First-principles data

At the GW (G0W0@LDA) level, HfSnS$_4$ (P3m1, No. 156) (+1% (0001) biaxial strain) shows a theoretical E$_{gap}$ of 1.95 eV.
According to PBEsol, Ca$_3$VCAs$_2$ (P$\bar{6}$m2, No. 187) has a theoretical E$_{gap}$ of 0.00 eV.
At the HSE06 level, Cu$_2$GaInO$_4$ (P$\bar{3}$m1, No. 164) shows a theoretical E$_{gap}$ of 1.83 eV.
According to PBE, Ge$_7$C (P3m1, No. 156) (+1.6% (0001) biaxial strain) has a theoretical E$_{gap}$ of 0.00 eV.
According to PBE0@PBE, wurtzite MgTe (P63mc) (-1% biaxial strain in the (0001) plane) has a theoretical E$_{gap}$ of 3.84 eV. When unstrained MgTe (β, wurtzite, P63mc) is measured, the band gap is 3.49 eV (direct).
According to r²SCAN, sulvanite-type copper niobium sulfide has a theoretical E$_{gap}$ of 1.84 eV.
According to rVV10, alpha-tin(II) sulfide (Pnma, No. 62) (+2.4% (100) biaxial strain, out-of-plane dimension fixed) has a theoretical E$_{gap}$ of 1.14 eV. In experiments on unstrained SnS (Pnma), the band gap is 1.1 eV.
According to LDA, ZrWSe$_5$ (I4mm, No. 107) (at 1.5 GPa) has a theoretical E$_{gap}$ of 0.00 eV.
At the PBEsol level, Al$_2$SbAs (P$\bar{4}$m2, No. 115) (at 4 GPa) shows a theoretical E$_{gap}$ of 0.63 eV.
At the HSE06 level, a sheet of Sb2Se3 (+2% biaxial strain in its plane) shows a theoretical E$_{gap}$ of 1.13 eV.
At the GW (G0W0@PBE) level, rubidium hexafluorohafnate(IV) (Rb$_2$HfF$_6$) (P$\bar{3}$m1, No. 164) shows a theoretical E$_{gap}$ of 10.44 eV.
According to PBE, Pd$_5$In$_3$ (Pbam, No. 55) (-0.5% (010) biaxial strain) has a theoretical E$_{gap}$ of 0.00 eV.
At the PBE level, yttrium orthoscandate (YScO$_3$) (I4/mcm, No. 140) shows a theoretical E$_{gap}$ of 2.96 eV. Measurements on YScO3 (phase not stated) find a band gap of 5.8 eV (film, co-sputtered on Ge).
At the r²SCAN level, bromellite (beryllia) shows a theoretical E$_{gap}$ of 8.32 eV. In the lab, BeO (P63mc) shows a band gap of 10.59 eV (ground-state structure, not zinc-blende).
According to WC, SnSi$_3$O$_8$ (C2/m, No. 12) has a theoretical E$_{gap}$ of 3.02 eV.
According to LAK, PtBiSb (R3) (-0.5% biaxial strain in the (0001) plane) has a theoretical E$_{gap}$ of 0.00 eV.
At the optB86b-vdW level, PbGe (F-43m) shows a theoretical E$_{gap}$ of 0.00 eV.
At the HSE06 level, lithium manganese dioxide (LiMnO$_2$) (P$\bar{1}$, No. 2) (-3% (001) biaxial strain) shows a theoretical E$_{gap}$ of 3.65 eV.
According to PBEsol, K$_2$MgPtF$_6$ (I4/mmm, No. 139) (at 5 GPa) has a theoretical E$_{gap}$ of 1.78 eV.
At the PBEsol level, iron diboride (FeB$_2$) (Pnma, No. 62) (-1% (010) biaxial strain) shows a theoretical E$_{gap}$ of 0.41 eV.
At the optB88-vdW level, LiZrNbAg (Pmm2) shows a theoretical E$_{gap}$ of 0.00 eV.
According to HSE06@PBE, SnGeSb$_4$Se$_8$ (Cm, No. 8) has a theoretical E$_{gap}$ of 0.38 eV.
According to PBE, Ba$_3$Cd$_3$SiGe$_2$ (R32, No. 155) (in the Ba$_3$Al$_3$SiGe$_2$ lattice) has a theoretical E$_{gap}$ of 0.00 eV.
At the PBEsol level, Re$_3$B (Cmcm, No. 63) (-1% [100] uniaxial strain) shows a theoretical E$_{gap}$ of 0.00 eV. Experimentally, unstrained Re3B (Cmcm) has a band gap of 0 eV (a metal, no gap).
At the HSE06@PBE level, MoSeTe (P$\bar{3}$m1, No. 164) (-3.6% (0001) biaxial strain) shows a theoretical E$_{gap}$ of 0.91 eV.
According to PBE, Y$_5$Si$_3$C (P6$_3$/mcm, No. 193) (+2.4% [1$\bar{1}$00] uniaxial strain) has a theoretical E$_{gap}$ of 0.00 eV.
At the WC level, SiGe (P3m1, No. 156) (+1.2% (0001) biaxial strain) shows a theoretical E$_{gap}$ of 0.37 eV. In experiments on Si0.5Ge0.5 (alloy, amorphous), the optical gap is 1.45 eV (film, hydrogenated a-Si,Ge:H, about 50 at.% Ge, glow discharge, Tauc plot).
According to PBE, TiSi$_2$C$_3$ (P3m1, No. 156) has a theoretical E$_{gap}$ of 0.67 eV.
According to LDA, ZnPb$_2$SnO$_5$ (P3m1, No. 156) has a theoretical E$_{gap}$ of 0.00 eV.
At the HSE06@PBE level, carborundum (SiC) (P$\bar{6}$m2, No. 187) shows a theoretical E$_{gap}$ of 2.40 eV. In experiments on SiC (phase not stated), the band gap is 3.3 eV.
According to PBEsol, BaTiO3 (Amm2) (+2% biaxial strain in the (001) plane) has a theoretical E$_{gap}$ of 2.03 eV. As measured, BaTiO3 (P4mm) has a band gap of 3.3 eV (n-type).
According to HSE06, Ba2CeSnO6 (P4/mmm) has a theoretical E$_{gap}$ of 4.31 eV.